Crystal, Symmetry, Case, Theory, Remark, Result, measured
Al4FeMn3, No. 123, "ε_biax = +3% in the (110) plane, all other strains zero", LDA, -, magnetic moment 0.77 μB per atom, -
CsCdCl3 (cesium cadmium chloride), No. 194, -, r²SCAN+SOC, -, volume 30.7 Å³ per atom, CsCdCl3 (Pm-3m): volume 28.12 Å³/atom (diffraction)
CsRb2InBr4, P2/m, -, LDA, -, formation energy -1.93 eV per atom, -
MgHg3S4, P3m1, +2.25% shear strain between [1-100] and [0001], PBEsol, doubtful: the gap is so narrow that the bands may be crossed or inverted, computed smallest direct gap 0.076 eV, -
In2NiPd, No. 225, -, MACE-MPA-0 (machine-learned potential), -, volume 16.8 Å³ per atom, -
SrRh2As2, I4/mmm, -, MS2, -, volume 19.5 Å³ per atom, -
Cd4S3Se, No. 139, [100] axis strained uniaxially by +1%, HSE06, -, computed band gap 0.84 eV, -
CaSrNBr, No. 186, -, PBEsol, -, lowest optical phonon at the zone centre (negative if imaginary) 50.14 cm⁻¹; mean electronic relative permittivity 5.135; long-wavelength refractive index (mean over directions) 2.266, -